First-principles data

Task: estimate the SevenNet-0 (machine-learned potential) result for Li$_{4}$TaBiNb$_{2}$O$_{12}$ (R3, no. 146).
Answer: ΔE$_{f}$ -2.24 eV/atom

Task: estimate the GGA-PBEsol result for the (010) surface of MgZnO2 (Pmc21) (11.2 Å film).
Answer: γ$_{surf}$ 1.30 J/m²

Q: What does SevenNet-l3i5 (machine-learned potential) give for Mo incorporated on the Ta sublattice (Mo$_{Ta}$) in half-Heusler TaRuSb (1 in 8)?
A: The substitution energy E$_{sub}$ is 1.37 eV.

Q: What does PBEsol+D3 give for the (100) surface plane of β-Ga$_{2}$O$_{3}$ (11.9 Å film)?
A: The IP is 7.08 eV.

Task: estimate the GGA-PBE result for InB$_{3}$N$_{4}$ (P$\bar{4}$3m, no. 215) (remark: doubtful: it includes the strain energy of another functional's geometry).
Answer: energy of mixing ΔE$_{mix}$ (reference states: BN and InN, both in space group F$\bar{4}$3m) 718.2 meV atom⁻¹

Task: estimate the HSE06@PBE result for ordered WS$_{1.25}$Se$_{0.75}$ (Cm, no. 8).
Answer: calculated bandgap energy 1.31 eV

Q: What does PBE+D3(BJ) give for the (10$\bar{1}$0) surface plane of wurtzite GaN (P6$_{3}$mc, no. 186) (5.6 Å film) (remark: doubtful: it includes the strain energy of another functional's geometry)?
A: The γ$_{surf}$ is 1.74 J/m².

Task: estimate the optB88-vdW result for neutral N at an interstitial site (N$_{i}$) in YB$_{6}$ (Pm$\bar{3}$m, no. 221) (28-atom cell, Y-rich) (remark: doubtful: it includes the strain energy of another functional's geometry).
Answer: E$_{f}$ 0.65 eV

Q: What does GGA-PBEsol give for the (10$\bar{1}$0) surface plane of RhCo (R$\bar{3}$m, no. 166) (6.1 Å film)?
A: The total magnetic moment per atom is 1.29 Bohr magnetons per atom.

Q: What does r2SCAN+SOC give for a (100) film of TaWGe2Si2 (about 8 Å thick (on the ordered crystal's own axes), with Pt for the outermost Ge)?
A: The work function Φ is 4.83 eV.

Experiment gives HfO2 (phase not stated) an electron affinity of 2.7 eV.
Task: estimate the HSE06@PBE result for the (100) surface of anatase HfO2 (I41/amd) (4.0 Å film).
Answer: EA 2.38 eV

Q: What does GGA-PBEsol give for the (10$\bar{1}$0) surface plane of Sr$_{2}$MgH$_{6}$ (P$\bar{3}$m1, no. 164) (9.4 Å film)?
A: The γ$_{surf}$ is 0.74 J/m².

Task: estimate the GGA-PBE result for the (001) surface plane of wolframite-type InNbO$_{4}$ (10.4 Å film).
Answer: γ$_{surf}$ 1.07 J/m²

Task: estimate the PET-OMat-S (machine-learned potential) result for Sb incorporated on the S sublattice (Sb$_{S}$) (next to 2 Nb and 1 W) in NbWS$_{2}$Se$_{2}$ (Cm, no. 8) (1 in 12) (remark: doubtful: it includes the strain energy of another functional's geometry).
Answer: substitution energy E$_{sub}$ 2.45 eV

Task: estimate the HSE06@PBE result for the (001) surface plane of BiAsO$_{4}$ (I4$_{1}$/a, no. 88) (5.9 Å film).
Answer: EA 4.40 eV

Q: What does HSE06@PBE give for a neutral Be vacancy (V$_{Be}$) in KBe$_{2}$BO$_{3}$F$_{2}$ (R32, no. 155) (36-atom cell)?
A: The calculated highest occupied to lowest unoccupied eigenvalue gap is 4.082 eV.

Task: estimate the GGA-PBEsol result for a neutral N interstitial (N$_{i}$) in ordered Sc$_{0.5}$Al$_{0.5}$N (P3m1, no. 156) (36-atom cell).
Answer: calculated largest energy gap near the Fermi level 1.455 eV and calculated highest occupied to lowest unoccupied eigenvalue gap 0.280 eV

Q: What does PET-OMAD-S (machine-learned potential) give for ordered PdGe$_{0.5}$Si$_{0.5}$ (Pmc2$_{1}$, no. 26)?
A: The average volume per atom is 15.2 Å³ per atom.

Task: estimate the GGA-PBE result for NiPtPdAu (Cm, no. 8) (remark: doubtful: the average over energy may be far from the value at the Fermi level itself, and can even change the other way).
Answer: DOS near E$_{F}$ (about ±0.4 eV) 1.282 states/eV per atom and spin polarisation near the Fermi level -46.08 %

Experimentally, BeCl2 (Ibam) has a density of 1.9 g/cm³ (orthorhombic) and a = 5.285, b = 9.807, c = 5.227 Å (diffraction, on the paper's own axes).
Task: estimate the r2SCAN+D3(BJ) result for SiS2-type BeCl$_{2}$.
Answer: density ρ 2.049 g cm⁻³, nearest-neighbor distance averaged over all atoms 2.026 Å, unit cell dimension b 9.684 Å, c 5.201 Å and mean interatomic distance between chlorine and its 2 nearest neighbouring atoms 2.026 Å

Q: What does DFT-LDA give for a film, in (101) orientation, of GeO$_{2}$ (about 7 Å thick)?
A: The IP is 7.53 eV.

Q: What does PW91 give for the (001) surface plane of monoclinic Cr$_{3}$S$_{4}$ (10.8 Å film)?
A: The γ$_{surf}$ is 1.42 J/m².

Task: estimate the GGA-PBE result for Ca2SnO4 (Pbam).
Answer: static dielectric constant κ 13.2

Task: estimate the r²SCAN result for a neutral H interstitial in hcp Al (P63/mmc) (48-atom cell, from the pure elements) (remark: doubtful: it includes the strain energy of another functional's geometry).
Answer: E$_{f}$ 0.80 eV

Task: estimate the GGA-PBEsol result for W$_{2}$PN$_{3}$ (Cm, no. 8).
Answer: density ρ 11.21 g cm⁻³, nearest-neighbor distance averaged over all atoms 1.724 Å, lattice constant a 9.759 Å, unit cell dimension b 2.999 Å, c 5.234 Å and β angle of the conventional unit cell 121.5 °

Task: estimate the GGA-PBE result for the (001) surface of Zr2Ti3N5 (C2/m) (9.8 Å film).
Answer: DOS near E$_{F}$ (about ±0.2 eV) 0.421 states/eV per atom

Q: What does GGA-PBEsol give for MgBe$_{5}$B$_{4}$O$_{12}$ (P2/m, no. 10)?
A: The average volume per atom is 7.3 Å³ per atom.

When MnPS3 (C2/m) is measured, a = 6.077, b = 10.524, c = 6.796 Å (on the paper's own axes).
Task: estimate the r2SCAN+rVV10 result for MnPS$_{3}$ (C2/m, no. 12) (remark: not the ground state).
Answer: lattice constant a 6.050 Å, unit cell dimension b 10.48 Å, c 6.788 Å, density ρ 2.940 g cm⁻³, nearest-neighbor distance averaged over all atoms 2.147 Å and β angle of the conventional unit cell 107.1 °

Q: What does DFT-LDA give for B substituting for Si (site 3 of 4) in SnSi4Ge5 (Cm) (1 in 12) (remark: doubtful)?
A: The substitution energy E$_{sub}$ is 0.78 eV.

Q: What does PBE+D3(BJ) give for a nanosheet of HfSn$_{4}$S$_{10}$ (C2/m, no. 12) (2 layers) (remark: doubtful: the k-mesh, or the interpolation on it, may be too coarse)?
A: The average electron effective mass is 0.81 mₑ.

Task: estimate the WC result for a neutral N interstitial (N$_{i}$) in InGa$_{3}$Al$_{2}$N$_{6}$ (P3m1, no. 156) (36-atom cell).
Answer: calculated largest energy gap near the Fermi level 0.422 eV and calculated highest occupied to lowest unoccupied eigenvalue gap 0.422 eV

Task: estimate the DFT-LDA result for a neutral W vacancy (next to 3 S and 3 Se) in WSeS (P-6m2) (36-atom cell).
Answer: calculated highest occupied to lowest unoccupied eigenvalue gap 0.000 eV